First-principles data

Crystal & Space group & Case & observed & Functional & Remark & Volume [Å³ per atom] \\
\hline
InGa3P4 & P3m1 & - & - & PBEsol & - & 21.3 \\
Ca2TiSnPN3 & Pm & - & - & PET-OMAD-S (machine-learned potential) & - & 14.6 \\
Pt$_{3}$CoGeSi$_{3}$ & Pm & -0.8% equibiaxial strain in (010) & - & PBEsol & - & 14.2 \\
zirconium tungsten niobium carbide ZrW$_{2}$NbC$_{4}$ & C2/m & +2.4% equibiaxial strain in (001) & - & PET-OMat-S (machine-learned potential) & - & 11.6 \\
Mo3VS8 & P-6m2 & +1.5% biaxial strain in the (0001) plane & - & vdW-DF2 & - & 20.6 \\
Rb2TaNbO6 & Imm2 & - & - & MACE-MPA-0 (machine-learned potential) & - & 14.1 \\
TaTiNb$_{5}$Pd intermetallic & Immm & uniaxial strain ε = -1.2% along [100] & - & BEEF-vdW & - & 17.5 \\
Mg$_{7}$CdS$_{6}$Se$_{2}$ & P3m1 & +3% equibiaxial strain in (0001) & - & r2SCAN & - & 24.7 \\
FePt3 & I4/mmm & -0.75% biaxial strain in the (001) plane & unstrained FePt3 (Pm-3m): volume 14.42 Å³/atom (diffraction) & HSE12s & doubtful & 14.7 \\
NbMoIr$_{6}$ intermetallic & P$\bar{6}$m2 & uniaxial strain ε = +0.8% along [1$\bar{1}$00] & - & PET-MAD-S 1.6 (machine-learned potential) & - & 14.7 \\
Y$_{4}$PSe$_{2}$S & P2/m & - & - & TPSS & - & 22.9 \\
Sn$_{2}$HfSSe$_{5}$ & P3m1 & uniaxial strain ε = +0.75% along [1$\bar{1}$00] & - & HSE06+D3 & - & 26.0 \\